hybrid DFT (HSE06) run on Na5BrI4 in I4/mmm, (110) surface, 12.7 Å film finished: calculated minimum direct band gap = 4.775 eV
hybrid DFT (HSE06) run on BaCaO₂(010) surface in Pnma, No. 62, 9.2-Å-thick slab finished: calculated minimum direct band gap = 2.054 eV
HISS run on Fr₂NaInF₆ in Fm3̄m, No. 225 finished: calculated minimum direct band gap = 8.262 eV, orientationally averaged effective hole mass (harmonic average) = 1.610 m_e
GW (G0W0 from r²SCAN) run on Na2CdTiO4 in I-4, (100) surface, 7.6 Å film finished: calculated minimum direct band gap = 4.682 eV
sX-LDA run on InGaAsSb(010) surface in Cm, No. 8, 8.6-Å-thick slab finished: calculated minimum direct band gap = 1.261 eV
hybrid DFT (HSE06) run on CdO in I4/mcm, (110) surface, 10.8 Å film finished: calculated minimum direct band gap = 2.119 eV [experiment: CdO (Fm-3m): smallest direct gap = 2.29 eV (polycrystal, Burstein-shifted, degenerate n-type, 0.9-1.6e20 electrons per cm3, photocurrent quantum-yield spectra)]
HSE12 run on MgZnO₂(100) surface in Pmma, No. 51, 10.6-Å-thick slab finished: calculated minimum direct band gap = 4.535 eV [experiment: MgZnO2 (alloy, P63mc): band gap = 4.5 eV (film)]
hybrid DFT (HSE06) run on Fr₂Tl₃I₅(010) surface in C2/m, No. 12, 7.6-Å-thick slab finished: calculated minimum direct band gap = 3.317 eV
DFT (r2SCAN) run on Zn₂TaN₃(100) surface in Cmc2₁, No. 36, 9.7-Å-thick slab finished: calculated minimum direct band gap = 2.838 eV
hybrid DFT (HSE06) run on RbCO2 in Pbam finished: calculated minimum direct band gap = 4.689 eV
hybrid DFT (HSE06) run on YCuBi₂(100) surface in P4/nmm, No. 129, 4.5-Å-thick slab finished: calculated minimum direct band gap = 0.587 eV
DFT-PBEsol run on Cs₂RbGaF₆ in Fm3̄m, No. 225 finished: calculated minimum direct band gap = 6.207 eV
DFT (r2SCAN) run on Sr₂Sn(001) surface in Pnma, No. 62, 5.0-Å-thick slab (remark: doubtful: the gap is so narrow that the bands may be crossed or inverted) finished: calculated minimum direct band gap = 0.145 eV
BEEF-vdW run on Rb₂CdCl₂Br₂(100) surface in I4/mmm, No. 139, 10.4-Å-thick slab finished: calculated minimum direct band gap = 3.062 eV
hybrid DFT (HSE06) run on PtBiS(001) surface in P2₁3, No. 198, 6.3-Å-thick slab finished: calculated minimum direct band gap = 0.803 eV
AM05 run on BaCuAs(001) surface in P2₁3, No. 198, 6.6-Å-thick slab finished: calculated minimum direct band gap = 1.117 eV
SCAN+rVV10 run on YScInN3 in Pmmn, (010) surface, 7.1 Å film finished: calculated minimum direct band gap = 1.829 eV
DFT (LDA) run on cadmium(II) iodide in R3̄m, No. 166 finished: calculated minimum direct band gap = 2.379 eV [experiment: CdI2 (P63mc): smallest direct gap = 3.8 eV (at an unstated temperature, by optical reflectivity, on a single crystal)]
optB88-vdW run on Ta₃TeI₇ in P6₃mc, No. 186 finished: calculated minimum direct band gap = 0.570 eV
DFT (LDA) run on CaLa₂ZrO₆(010) surface in P2₁/c, No. 14, 12.0-Å-thick slab finished: calculated minimum direct band gap = 3.356 eV
HISS run on MgIn₂Po₄(101) surface in I4̄2m, No. 121, 11.4-Å-thick slab finished: calculated minimum direct band gap = 1.361 eV
TASK run on hafnium tungstate in P3̄m1, No. 164, two-dimensional structure, 2 monolayers finished: calculated minimum direct band gap = 4.992 eV
mBEEF run on Sb₂OSSe in C2/m, No. 12, two-dimensional structure, 2 monolayers finished: calculated minimum direct band gap = 1.856 eV
sX-LDA run on RbNa₅As₂(010) surface in Immm, No. 71, 8.9-Å-thick slab finished: calculated minimum direct band gap = 0.371 eV